CaCrO3 (P-1, no. 2) by HSE06 → magnitude of the largest Cr magnetic moment within atomic spheres 1.71 μB; vs lab value: CaCrO3 (orthorhombic GdFeO3-type perovskite, Pnma): ordered moment 1.38 μB (powder, for Cr, 1.8 K, zero-field muon spin rotation)
RbBa2OsO6 (P2_1/c, no. 14) by HSE06 → magnitude of the largest Os magnetic moment within atomic spheres 0.42 μB